Simulation summary

## monoclinic Sr2SnO2SeS (space group Cm), +0.5% isotropic strain within the (100) plane
r²SCAN results
length of lattice vector a: 12.14 Å
b lattice parameter: 3.911 Å
lattice constant c: 7.207 Å
mass per unit volume: 4.959 g/cm³
nearest-neighbor distance averaged over all atoms: 2.323 Å
minimum first-shell coordination distance d_min of Sn: 1.982 Å

## triclinic ordered PbHf0.5Zr0.5O3 (space group P1), pressure: 6 GPa
GGA-PBEsol results
length of lattice vector a: 4.104 Å
b lattice parameter: 5.725 Å
lattice constant c: 5.767 Å
mass per unit volume: 9.559 g/cm³
minimum first-shell coordination distance d_min of Zr: 2.005 Å
longest Zr bond length in the first coordination shell: 2.158 Å

## YWN3 (space group R3c), -3% uniaxial strain along [11-20]
r²SCAN results
length of lattice vector a: 5.582 Å
lattice constant c: 13.90 Å
mass per unit volume: 8.584 g/cm³
nearest-neighbor distance averaged over all atoms: 1.953 Å
minimum first-shell coordination distance d_min of W: 1.830 Å
longest W bond length in the first coordination shell: 1.905 Å

## tetragonal Hf3Se2 (space group I4/mmm), uniaxial strain ε = +1.5% along [110]
r2SCAN+D3(BJ) results
length of lattice vector a: 3.562 Å
lattice constant c: 16.69 Å
mass per unit volume: 10.88 g/cm³
nearest-neighbor distance averaged over all atoms: 2.730 Å
minimum first-shell coordination distance d_min of Se: 2.704 Å
longest Se bond length in the first coordination shell: 2.833 Å

## trigonal TiMoSi2C4 (space group P3m1), pressure: 8 GPa
r²SCAN results
length of lattice vector a: 3.126 Å
lattice constant c: 10.65 Å
mass per unit volume: 4.568 g/cm³
nearest-neighbor distance averaged over all atoms: 1.904 Å
minimum first-shell coordination distance d_min of Ti: 1.947 Å
longest Ti bond length in the first coordination shell: 2.102 Å

## hexagonal Al3PAs2 (space group P63mc)
r²SCAN results
length of lattice vector a: 3.956 Å
lattice constant c: 19.52 Å
mass per unit volume: 3.285 g/cm³
nearest-neighbor distance averaged over all atoms: 2.413 Å
minimum first-shell coordination distance d_min of As: 2.437 Å
longest As bond length in the first coordination shell: 2.465 Å

## tetragonal InPS4 (space group I-4)
r²SCAN results
length of lattice vector a: 5.742 Å
lattice constant c: 9.046 Å
mass per unit volume: 3.051 g/cm³
nearest-neighbor distance averaged over all atoms: 2.119 Å
experimental value: a = 5.6, c = 9.02 Å (structure determination), density 3.16 g/cm³ (tetragonal)

## cubic magnesium fluoride (space group Pa-3), pressure: 8 GPa
r²SCAN results
length of lattice vector a: 4.823 Å
mass per unit volume: 3.689 g/cm³
nearest-neighbor distance averaged over all atoms: 1.970 Å
minimum first-shell coordination distance d_min of Mg: 1.970 Å
longest Mg bond length in the first coordination shell: 1.970 Å
volumetric change: -5.688 %
experimental value: MgF2 (P42/mnm) at ambient pressure: density 3.2 g/cm³ (polycrystal, hot-pressed)

## monoclinic PdCu2 (space group C2/m), pressure: 2 GPa
r²SCAN results
length of lattice vector a: 7.995 Å
b lattice parameter: 3.774 Å
lattice constant c: 5.174 Å
mass per unit volume: 10.30 g/cm³
nearest-neighbor distance averaged over all atoms: 2.550 Å
minimum first-shell coordination distance d_min of Pd: 2.542 Å

## trigonal Sn7Ge3PbSi (space group P3m1), pressure: 4.5 GPa
r²SCAN results
length of lattice vector a: 4.335 Å
lattice constant c: 21.29 Å
mass per unit volume: 6.155 g/cm³
nearest-neighbor distance averaged over all atoms: 2.614 Å
minimum first-shell coordination distance d_min of Sn: 2.591 Å
longest Sn bond length in the first coordination shell: 2.772 Å

## Y3LuCo4 (space group Cm), at 5 GPa
r²SCAN results
length of lattice vector a: 7.963 Å
b lattice parameter: 7.534 Å
lattice constant c: 5.336 Å
mass per unit volume: 7.575 g/cm³
nearest-neighbor distance averaged over all atoms: 2.509 Å
minimum first-shell coordination distance d_min of Co: 2.192 Å

## tetragonal ordered CdS0.5Se0.5 (space group P-4m2), +1.5% isotropic strain within the (110) plane
r²SCAN results
length of lattice vector a: 4.236 Å
lattice constant c: 6.097 Å
mass per unit volume: 5.102 g/cm³
nearest-neighbor distance averaged over all atoms: 2.589 Å
minimum first-shell coordination distance d_min of Cd: 2.569 Å
longest Cd bond length in the first coordination shell: 2.651 Å